Sr2Ir(OH)8 (P21/c): calculated and measured properties

Volume: calculated: r2SCAN 9.5 Å³/atom | lab: 9.55 Å³/atom (296 K, diffraction)